Compound  Space group  Case  experiment  Theory  Remark  Average volume per atom [Å³ per atom]
monoclinic Ga6P3As2Sb  Cm  (010) plane strained biaxially by +2%  -  BLYP+D3  -  24.5
tetragonal ordered Zr0.5Ti0.5N  P4/mmm  (001) plane strained biaxially by -1.2%  -  MACE-MPA-0 (machine-learned potential)  -  10.9
Ge2C  P3m1  at 6 GPa  -  MACE-MPA-0 (machine-learned potential)  -  14.5
tetragonal Zn2HgTe3  I-4m2  -  -  PET-OMat-S (machine-learned potential)  -  31.9
hexagonal perovskite CsMgCl3  -  (0001) plane strained biaxially by +0.5%  -  PET-MAD-S 1.6+D3(BJ) (machine-learned potential)  -  27.9
trigonal Nb2Mo2CO3  P3m1  -  -  vdW-DF  -  11.7
rhombohedral Mn2Fe5  R-3m  [0001] axis strained uniaxially by +1.5%  -  PBE  doubtful  10.5
monoclinic NbCr2ZrP4  Pm  at 6 gigapascals  -  PBE  -  15.2
Mo2Co  Fm-3m  at 3 GPa  -  PET-OMAD-S (machine-learned potential)  -  15.0
19H-SiC  P3m1  -2.4% biaxial strain in the (0001) plane  unstrained SiC (P3m1): volume 10.34 Å³/atom (diffraction)  PBE  -  10.0
tetragonal Ba2TiSnO6  P4/mmm  at 9 gigapascals  -  rigid-ion Morse (force field)  -  12.8
Si5Ge3  P-43m  at 2 GPa  -  PBE+D3(BJ)  -  20.6
orthorhombic Pt3Zn3Sn2  Pmm2  -  -  PBE  -  18.1
wurtzite ZnS  P63mc  started as wurtzite  volume 19.81 Å³/atom (diffraction)  PBEsol  -  19.2
monoclinic Si4Ge3  C2/m  -  -  LDA  -  18.7
AlB2-type ScB2  P6/mmm  -1.5% uniaxial strain along [1-100]  unstrained ScB2 (P6/mmm): volume 10.08 Å³/atom (diffraction)  r2SCAN  -  10.0
rhombohedral ordered Hg0.5Zn0.5Te  R3m  -  -  PBEsol  -  31.0
tetragonal ordered Zr0.5Hf0.5O2  P-4m2  (001) plane strained biaxially by +2%  -  PBE  -  11.8
rhombohedral ordered MgSn0.5Si0.25Ge0.25O3  R3  -  -  rigid-ion Morse (force field)  -  10.2
tetragonal ordered Ga0.5Al0.5P  P-4m2  [100] axis strained uniaxially by -0.75%  -  PBE+D3(BJ)  -  20.3
O3-type NaCrS2  -  -  volume 17.77 Å³/atom (300 K, diffraction)  PBE  -  18.1
rhombohedral Li2MnTa3O8  R3m  [0001] axis strained uniaxially by +3%  -  SevenNet-l3i5 (machine-learned potential)  -  12.1
B3AlN4  P3m1  -  -  LDA  -  6.8
monoclinic ordered CsGeCl1.5Br1.5  Cm  at 2 gigapascals  -  PBE  -  31.3
orthorhombic Ru3Pt  Imm2  (001) plane strained biaxially by +2.25%  -  PBE  -  14.7
trigonal ordered Ga0.5Al0.5As  P3m1  -  -  PBEsol  -  22.8
GdN  Fm-3m  -3% biaxial strain in the (001) plane  unstrained GdN (Fm-3m): volume 15.62 Å³/atom (diffraction)  PBEsol  -  14.3
rock-salt CdS  Fm-3m  started as Pmmn  CdS (F-43m): volume 24.81 Å³/atom (diffraction)  LDA  -  19.2
orthorhombic AgInBi2  Immm  (001) plane strained biaxially by +1%  -  PET-OMAD-S (machine-learned potential)  -  27.0
monoclinic TaNb2SbO10  Pm  -  -  MACE-MPA-0 (machine-learned potential)  -  14.4
hexagonal AlBNP  P-6m2  -  -  LDA  -  14.0
monoclinic MoNbAl6  C2/m  at 8 gigapascals  -  vdW-DF  -  15.1